Computed values

- Fr6Se2IBr (P-6m2): DD-r2SCANH calculated energy band gap 3.28 eV
- MgRh2O6 (P-31m): WC calculated energy band gap 0.00 eV
- TiV (P2_1/m): HSE calculated energy band gap 0.00 eV
- yttrium vanadate (YVO4) (I4_1/amd), P = 1.5 GPa: GGA-PBEsol calculated energy band gap 2.89 eV [expt.: YVO4 (I41/amd) at ambient pressure: optical gap 4.0 eV (absorption edge, approximate)]
- MgNi2Ga (P4/mmm), lattice parameters set to MgPd2Ga values: HISS (remark: doubtful: it relaxed to a cell whose proportions differ from the given one's by over 8%) calculated energy band gap 0.00 eV
- fergusonite lutetium orthoniobate: optPBE-vdW calculated energy band gap 3.61 eV
- Sc6AlN7 (Immm), -0.8% (001) biaxial strain: HSE calculated energy band gap 1.10 eV
- NaLiCdO2 (C2/m): r2SCAN+D3(BJ) calculated energy band gap 1.58 eV
- Na3RbAg2Bi2 (Pm): revPBE0 calculated energy band gap 1.30 eV
- Ga3AlBAs5 (Imm2): HSE calculated energy band gap 1.28 eV
- CaCu4P2 (R-3m), +1% (0001) biaxial strain: HSE calculated energy band gap 0.00 eV
- ordered Mg0.75Zn0.25Te (P-43m), +4.5% (111) biaxial strain: HISS calculated energy band gap 2.60 eV
- Ta3Nb5Au2 (Amm2): HSE calculated energy band gap 0.00 eV
- ordered CdS0.25Se0.75 (R3m): GGA-PBEsol calculated energy band gap 0.52 eV
- Ni2AuAl (P4/mmm): HSE calculated energy band gap 0.00 eV
- Ti3HfCN3 (P4mm): r²SCAN calculated energy band gap 0.00 eV
- B2AsSb (P-4m2), -2.25% strain applied along the [001] axis: DD-r2SCANH calculated energy band gap 1.12 eV
- lanthanum mononitride (LaN) (P6_3/mmc): revPBE0 calculated energy band gap 2.05 eV
- MgY3C (Pm-3m), +2% strain applied along the [110] axis: r2SCAN-L calculated energy band gap 0.00 eV
- Ga4NP2As (I-42m), +3.6% shear, axes [110] and [001]: r2SCAN+rVV10 calculated energy band gap 1.00 eV
- ZrTaRu2 (Fm-3m): PBEsol+SOC calculated energy band gap 0.00 eV
- TiNb4 (C2/m): WC calculated energy band gap 0.00 eV
- InAlPAs (R3m), +1% biaxial strain in the (0001) plane: DSH calculated energy band gap 2.01 eV
- cubic antiperovskite Ca3GeO, P = 8 GPa: HSE calculated energy band gap 0.37 eV [expt.: Ca3GeO (Imma): optical gap 0.8 eV (from a Tauc plot for a direct gap, at room temperature, by diffuse reflectance, on a pressed powder)]
- berndtite (stannic sulfide) (P-3m1): HSE06+D3(BJ) calculated energy band gap 2.35 eV [expt.: band gap 2.2 eV (CdI2 type, berndtite)]
- BeZnSnPbP4 (I-4): HISS calculated energy band gap 1.29 eV
- CuGe2As3 (Cm): HSE calculated energy band gap 0.00 eV
- LaHTeS (Pm): HSE calculated energy band gap 2.70 eV
- Ba2IrZnN (P4/mmm): HISS calculated energy band gap 0.00 eV
- LiBaP (P-6m2): DD-RSH-CAM calculated energy band gap 1.45 eV
- lanthanum copper oxytelluride (LaCuOTe) (P4/nmm), lattice parameters set to AcCuOTe values: r²SCAN calculated energy band gap 1.50 eV [expt.: unstrained LaCuOTe (P4/nmm): band gap 2.4 eV (powder, optical measurement)]
- ScCu2GaO4 (P-3m1), +2.25% (0001) biaxial strain: RS-DDH calculated energy band gap 2.37 eV